compound	space group	case	expt.	theory	remark	result
monoclinic magnesium cadmium zinc oxide MgCdZnO₃	Cm	neutral Cd-site vacancy (V_Cd) (site 2 of 2), periodic cell with 36 atoms	-	DFT (PBE)	-	computed max. energy gap near EF 0.977 eV; computed highest occupied to lowest unoccupied eigenvalue gap 0.000 eV
CaF2	Fm-3m	S substituting for F, 1 in 16	undoped CaF2 (Fm-3m): band gap = 12.0 eV	PBE0	doubtful: the cells may differ in a second way, such as a distortion that only some of them made, so their differences needn't come from the stated change	computed max. energy gap near EF 4.223 eV; computed highest occupied to lowest unoccupied eigenvalue gap 3.195 eV
orthorhombic O1 Rb1 S1 Y1	Pmm2	-	-	GLLB-SC	-	computed max. energy gap near EF 4.199 eV; computed highest occupied to lowest unoccupied eigenvalue gap 4.199 eV
AlCu2GaO4	P-3m1	neutral Al vacancy, 32-atom cell	undoped CuAl0.5Ga0.5O2 (alloy, R-3m): band gap = 2.84 eV (optical absorption)	HSE03	-	computed max. energy gap near EF 1.226 eV; computed highest occupied to lowest unoccupied eigenvalue gap 0.000 eV; total spin moment per cell 3 μB; largest single-site spin moment (m_max) 0.260 μB
corundum-type gallium sesquioxide	-	Cd dopant on a Ga site (Cd_Ga), doped with 12.5% cadmium	undoped Ga2O3 (α, corundum, R-3c): band gap = 5.1 eV	DFT (PBEsol)	-	computed max. energy gap near EF 1.972 eV; computed highest occupied to lowest unoccupied eigenvalue gap 0.000 eV
trigonal Al1 In1 Mg1 N4 Ti1	P3m1	-	-	HSEsol	-	computed max. energy gap near EF 1.208 eV; computed highest occupied to lowest unoccupied eigenvalue gap 1.208 eV
Hf3 S1 Se5	-	2D slab	-	hybrid DFT (HSE06)	-	computed max. energy gap near EF 1.493 eV; computed highest occupied to lowest unoccupied eigenvalue gap 1.493 eV
nitratine (nitrate of soda)	-	-	-	DFT (r2SCAN)	-	computed max. energy gap near EF 3.561 eV; computed highest occupied to lowest unoccupied eigenvalue gap 3.561 eV
trigonal gallium aluminum nitride GaAl₂N₃	P3m1	neutral Al-on-Ga antisite (Al_Ga) (site 1 of 2), periodic cell with 48 atoms	GaAl2N3 (alloy, P63mc): band gap = 4.87 eV (film, optical transmittance and reflectance)	RPBE	-	computed max. energy gap near EF 3.370 eV; computed highest occupied to lowest unoccupied eigenvalue gap 3.370 eV
hexagonal SnC (tin monocarbide)	P6₃mc	-	-	HSE03	-	computed max. energy gap near EF 1.611 eV; computed highest occupied to lowest unoccupied eigenvalue gap 1.611 eV
triclinic Mg1 Mo2 O10 P2	P1	neutral P-site vacancy (V_P) (site 1 of 2), periodic cell with 30 atoms	-	DFT (PBE)	-	computed max. energy gap near EF 1.910 eV; computed highest occupied to lowest unoccupied eigenvalue gap 0.239 eV
Cd5S3Se2	R3m	neutral Cd vacancy (site 5 of 5), 30-atom cell	-	DFT (PBE)	doubtful: the moment doesn't fit the electron count, so bands are partly filled on this k-mesh	computed max. energy gap near EF 0.745 eV; computed highest occupied to lowest unoccupied eigenvalue gap 0.000 eV
orthorhombic cesium gold telluride CsAuTe	Pmma	As dopant on a Te site (As_Te), doped at 1 in 8, biaxially strained by -2.4% in the (001) plane	-	DFT (PBEsol)	-	computed max. energy gap near EF 0.729 eV; computed highest occupied to lowest unoccupied eigenvalue gap 0.000 eV
hexagonal indium gallium selenide InGaSe₂	P6̄m2	Hg dopant on an In site (Hg_In), substituted fraction x = 1/8	-	revPBE+D3(BJ)	-	computed max. energy gap near EF 0.236 eV; computed highest occupied to lowest unoccupied eigenvalue gap 0.000 eV
orthorhombic yttrium scandium nitride YSc₅N₆	Pmmm	Pb dopant on a Sc site (Pb_Sc) (site 2 of 3), substituted fraction x = 1/10	-	DFT (r2SCAN)	-	computed max. energy gap near EF 0.799 eV; computed highest occupied to lowest unoccupied eigenvalue gap 0.000 eV
MgNiO2	R-3m	neutral O vacancy, 28-atom cell	-	DFT-LDA	-	computed max. energy gap near EF 0.297 eV; computed highest occupied to lowest unoccupied eigenvalue gap 0.000 eV
monoclinic bismuth antimonate	C2/c	-	-	HSE06@PBE	-	computed max. energy gap near EF 3.818 eV; computed highest occupied to lowest unoccupied eigenvalue gap 3.818 eV
alpha-trisilicon tetranitride	P31c	O dopant on a N site (O_N) (site 4 of 4), substituted fraction x = 1/16	undoped Si3N4 (P31c): optical gap = 5.6 eV (powder, diffuse reflectance edge)	MS2	-	computed max. energy gap near EF 4.793 eV; computed highest occupied to lowest unoccupied eigenvalue gap 0.000 eV
monoclinic Mo4 Se3 Te5	Cm	As dopant on a Te site (As_Te) (site 3 of 5), doped with 5% arsenic	-	rVV10	-	computed max. energy gap near EF 0.400 eV; computed highest occupied to lowest unoccupied eigenvalue gap 0.000 eV
monoclinic indium gallium selenide In₃GaSe₄	Pm	Sn dopant on an In site (Sn_In) (site 1 of 3), doped with 16.7% tin	-	PBE+D3(BJ)	-	computed max. energy gap near EF 0.203 eV; computed highest occupied to lowest unoccupied eigenvalue gap 0.000 eV
tetragonal cesium silver oxide CsAgO	I4/mmm	Pb dopant on an Ag site (Pb_Ag), doped with 25% lead	-	HSE06@PBE	-	computed max. energy gap near EF 1.817 eV; computed highest occupied to lowest unoccupied eigenvalue gap 0.900 eV; total spin moment per cell 1 μB; largest single-site spin moment (m_max) 0.133 μB
PbSn3O8	Cmmm	-	-	HSEsol	-	computed max. energy gap near EF 1.738 eV; computed highest occupied to lowest unoccupied eigenvalue gap 1.738 eV
trigonal Ge5 Si3	P3m1	neutral Ge-on-Si antisite (Ge_Si) (site 1 of 3), periodic cell with 32 atoms	-	HSE06@PBE	-	computed max. energy gap near EF 0.774 eV; computed highest occupied to lowest unoccupied eigenvalue gap 0.774 eV
ScAlN2	R-3m	neutral Sc vacancy, 28-atom cell	-	DFT (PBE)	doubtful: the moment doesn't fit the electron count, so bands are partly filled on this k-mesh	computed max. energy gap near EF 1.200 eV; computed highest occupied to lowest unoccupied eigenvalue gap 0.000 eV